Computed values

NiNbO4 (space group Immm), on the lattice of FeNbO4
functional: PET-OMat-S (machine-learned potential)
Γ-point frequency of the computational cell's topmost phonon branch: 701.6 cm-1

L12 ScPd3
functional: PET-OMat-S (machine-learned potential)
longitudinal wave velocity of the polycrystalline aggregate: 4.725 km s⁻¹
S-wave velocity of the polycrystalline material: 2.343 km s⁻¹
θD^el: 310.1 K

W2SeTe3 (space group P3m1), +3.6% equibiaxial strain in (0001)
functional: rVV10
cell volume per atom: 26.6 Å³/atom

CuFe (space group R-3m)
functional: PBEsol
near-Fermi-level density of states (DOS, window half-width ≈ 0.2 eV): 0.885 states/eV per atom
mean carrier speed at the Fermi energy: 3.755 10⁵ m/s
spin polarisation near the Fermi level: -38.43 %
largest local spin magnetic moment μ_spin: 2.220 μ_B
experiment: Fe0.5Cu0.5 (alloy, Fm-3m): ordered moment = 2.35 μB (for Fe, low-temperature saturation magnetization)

Li8SnO6 (space group R-3)
functional: PBE
average electron effective mass: 0.60 mₑ

CaMn2SbBi (space group P3m1)
functional: LDA
largest local spin magnetic moment μ_spin: 3.265 μ_B

cotunnite (PbCl2) (space group Pnma), +1.2% biaxial strain in the (010) plane
functional: PBE
average electron effective mass: 1.10 mₑ

YScGaN3 (space group Imm2)
functional: LDA
E_f: -1.47 eV/atom